Compound & Space group & System & Method & Remark & Result & measured \\
\hline
rhombohedral Mg1 N2 Si1 & R3m & in the MgGeN$_2$ lattice & r2SCANh & - & theoretical E$_g$ 2.25 eV & unstrained Mg1 N2 Si1 (wurtzite-type superstructure, orthorhombic, Pna21): band gap 5.6 eV (powder, X-ray absorption and emission spectroscopy) \\
Y2ZnIn & P4/mmm & -2.4% uniaxial strain along [001] & HISS & without LO-TO splitting & ω$_{max}$(Γ) 170 1/cm & - \\
orthorhombic S1 Se2 Te1 Zn4 & Cmmm & - & SevenNet-l3i5 (machine-learned potential) & - & atomic volume 19.7 A^3/atom & - \\
HgSn4SeTe4 & I4mm & - & HISS & - & atomic volume 30.5 A^3/atom & - \\
rhombohedral O1 Sc2 Sn1 & R-3m & - & SevenNet-0 (machine-learned potential) & - & B$_0$ 128 GPa & - \\
SrTiF6 & Fm-3m & - & HSE06 & - & atomic volume 19.8 A^3/atom & - \\
triclinic Bi2 In5 Sb1 Sn1 Te1 & P1 & - & HSE06 & - & atomic volume 37.0 A^3/atom & - \\
wurtzite-derived Mg$_2$PN$_3$ & - & (100) plane strained biaxially by +2% & r2SCAN+D4 & - & ΔE vs. the undeformed cell 8.007 meV/atom; ⟨σ$_∥$⟩ (tension positive) 5.951 GPa & - \\
tetragonal Ag2 Ca1 Ge2 & I4/mmm & - & SevenNet-l3i5 (machine-learned potential) & - & atomic volume 21.0 A^3/atom & volume 20.49 Å³/atom (diffraction) \\
Mg4LaGa3 & P4/mmm & - & mBEEF & - & atomic volume 22.2 A^3/atom & - \\
AuCrO2 & Cmcm & - & HSE06 & - & ω$_{max}$(Γ) of the simulation cell 704.4 1/cm; maximum local spin moment 2.624 μ_B & - \\
tetragonal Ag2 In1 Sc1 Ti2 & I4mm & - & HISS & - & magnetic moment 0.66 μB/atom & - \\
tetragonal SrSnO$_3$ & - & - & HSE06 & - & atomic volume 13.2 A^3/atom & SrSnO3 (Pnma): volume 13.13 Å³/atom (diffraction) \\
tetragonal ordered Cd$_{0.2}$Zn$_{0.8}$O & I-4m2 & - & PBEsol & doubtful: the gap is so narrow that the bands may be inverted & electron band mass 0.06 m0 & - \\
tetragonal Al1 Ga1 Na2 S4 & I-42m & - & WC & - & polycrystalline shear modulus in the Voigt-Reuss-Hill approximation 18.95 GPa; Young's modulus E in the Hill approximation 48.56 GPa; elastic tensor component C$_{11}$ 50.38 GPa; elastic tensor component C$_{12}$ 31.57 GPa; elastic tensor component C$_{13}$ 11.50 GPa & - \\
W4ZnGeC2 & P-6m2 & - & PET-OMAD-S (machine-learned potential) & - & B$_0$ 207 GPa & - \\
monoclinic H1 Na2 P1 S4 & Cm & - & SevenNet-l3i5 (machine-learned potential) & doubtful: it relaxed to a cell whose proportions differ from the given one's by over 8% & ΔH$_f$ -0.67 eV atom⁻¹ & - \\
YSc4GaN6 & Pmmm & - & LDA & - & ΔH$_f$ -1.95 eV atom⁻¹ & - \\
orthorhombic B1 Ni1 Ti1 & Cmcm & - & HSE06 & doubtful: it includes the strain energy of another functional's geometry & ΔH$_f$ -0.72 eV atom⁻¹ & - \\
cubic Co1 Ge1 Mn1 Zr1 & F-43m & (001) plane strained biaxially by +3% & r2SCAN & doubtful: the gap is so narrow that the bands may be crossed or inverted & theoretical E$_g$ (direct) 0.318 eV & - \\
hexagonal Mg1 Zr3 & P6$_3$/mmc & - & PBEsol & doubtful: the average over energy may be far from the value at the Fermi level itself, and can even change the other way & density of electronic states g(E) within roughly 0.2 eV on either side of the Fermi level 1.219 states/eV per atom & - \\
SiO2 & C2221 & +1.5% uniaxial strain along [001] & PBEsol & - & average high-frequency dielectric constant 2.209; isotropically averaged refractive index n(λ → ∞) 1.486 & unstrained SiO2 (amorphous): electronic permittivity 2.15 (high-frequency dielectric constant), refractive index 1.458 (visible) \\
monoclinic Ag1 S2 Y1 & P2/m & - & HSE06 & - & atomic volume 23.5 A^3/atom & - \\
antifluorite Li$_2$O & - & - & PBEsol & without LO-TO splitting & ω$_{max}$(Γ) 537 1/cm & highest zone-centre phonon 520 cm⁻¹ (antifluorite, powder, Raman spectroscopy) \\
L10 TaIr & - & +0.5% uniaxial strain parallel to [100] & r2SCAN & - & density of electronic states g(E) within roughly 0.2 eV on either side of the Fermi level 0.706 states/eV per atom; mean magnitude of the group velocity on the Fermi surface 6.544 10⁵ m/s; ΔE vs. the undeformed cell 0.462 meV/atom; uniaxial stress (+ tensile, − compressive) 1.902 GPa & - \\
tetragonal Ag1 In1 Te2 & I-42d & +2.25% strain along the [110] axis, no transverse cell relaxation & HSE06 & - & minimum optical phonon frequency ω$_{min}$ at the Γ point (imaginary modes negative) 33.35 1/cm & - \\
wurtzite ZnTe & P63mc & +3.38% shear strain between [0001] and [1-100] & r2SCAN & - & theoretical E$_g$ (direct) 1.792 eV & ZnTe (P63mc): band gap 2.3 eV (nanostructure, micro-photoluminescence of single nanowires at room temperature) \\
Sn2Pb3Se2Te3 & R3m & -2.4% uniaxial strain along [1-100] & PBEsol0 & - & theoretical E$_g$ 0.62 eV & - \\
HfPbGe2O8 & Cmmm & on the lattice of HfSnGe2O8 & mBJ & - & theoretical E$_g$ 2.82 eV & - \\
monoclinic As3 Hf3 N1 P2 Zr3 & Cm & - & PET-OMAD-S (machine-learned potential) & - & polycrystalline shear modulus in the Voigt-Reuss-Hill approximation 84.50 GPa; Young's modulus E in the Hill approximation 211.2 GPa; ω$_{max}$(Γ) of the simulation cell 416.8 1/cm; E$_{mix}$ (ref. HfZrAsP and HfZrAsN, both R3m) 42.02 meV/atom; Voigt-Reuss-Hill Poisson ratio ν$_{VRH}$ 0.250; longitudinal wave speed c$_L$ in a polycrystal 5.381 km/s & - \\
rhombohedral Al2 As2 In3 Sb3 & R3m & - & r2SCAN & without LO-TO splitting & ω$_{max}$(Γ) 347 1/cm & - \\
tetragonal Bi2 O2 Se1 & I4/mmm & under an applied pressure of 7.5 GPa & PBEsol & - & atomic volume 17.0 A^3/atom & Bi2 O2 Se1 (I4/mmm) at ambient pressure: volume 18.49 Å³/atom (diffraction) \\